BaCu9Ge4 (I4/mcm): theory against experiment

Volume
- calculated, DFT-PBEsol: 14.39 Å³/atom
- calculated, DFT-r2SCAN: 14.67 Å³/atom
- measured: 14.91 Å³/atom (diffraction)